Calculated properties

trigonal selenium was studied in r2SCAN+D3(BJ), where its energy per atom referenced to the P21/c structure equals -18.34 meV per atom. Within PBEsol, Ga₄In₂P₅As (Cm) (uniaxially strained by -2.4% along [100]) is found to have a theoretical VBM–CBM gap of 0.68 eV. Experimentally, Fe (Im-3m) has a bulk modulus of 160 GPa (approximate value). Within EAM (force field), α-iron is found to have a bulk modulus of 166 GPa. Measurements on AlSb (F-43m) find a volume of 28.86 Å³/atom (diffraction). Within RPBE+D3, wurtzite aluminum antimonide is found to have a mean atomic volume of 29.8 Å³/atom. Within PET-OMAD-S (machine-learned potential), MoHfTi₂Si₄ (Pmm2) (remark: doubtful: it relaxed to a cell whose proportions differ from the given one's by over 8%) is found to have a bulk modulus of 146 GPa. TiSi (Fm-3m) was studied in TPSS, where its electronic DOS in a window of about ±0.2 eV centered on the Fermi energy equals 0.282 states/eV per atom and its mean magnitude of the group velocity on the Fermi surface equals 3.525 10⁵ m/s. MgI2 (P63/mmc) was studied in HSE06@PBE, where its theoretical minimum vertical band gap equals 2.588 eV. Within PBEsol, Sn₄GeSi₇ (Cm) (uniaxially strained by -1% along [010]) is found to have a mean atomic volume of 24.5 Å³/atom. Within r2SCAN, PdPt₃Ni₂Si₃ (Amm2) is found to have a theoretical VBM–CBM gap of 0.00 eV. Measurements on unstrained Fe0.6Ni0.4 (alloy, Fm-3m) find an ordered moment of 2.44 μB (polycrystal, for Fe, 298 K, disordered, neutron scattering). Ni₂Fe₃ (P4/mmm) (+1% (001) biaxial strain) was studied in PBEsol, where its electronic DOS in a window of about ±0.2 eV centered on the Fermi energy equals 0.698 states/eV per atom, its spin polarization ratio near the Fermi energy equals -21.17 %, its maximum atom-resolved spin moment equals 2.526 μ_B and its average in-plane stress (tensile positive) equals 2.499 GPa. ZnSiO₃ (zinc metasilicate) (Ibam) (-1% (100) biaxial strain) was studied in PBEsol, where its theoretical VBM–CBM gap equals 3.51 eV. Experiment gives Si0.5Ge0.5 (diamond-type random alloy, Fd-3m) a highest zone-centre phonon of 490 cm⁻¹ (film, 300 K, Raman scattering). ordered Si₀.₅Ge₀.₅ (Pmma) (+2.4% biaxial strain parallel to (100), zero out-of-plane strain) was studied in Tersoff (force field) (remark: without LO-TO splitting), where its highest phonon wavenumber at q = 0 (without LO–TO splitting) equals 484 cm⁻¹.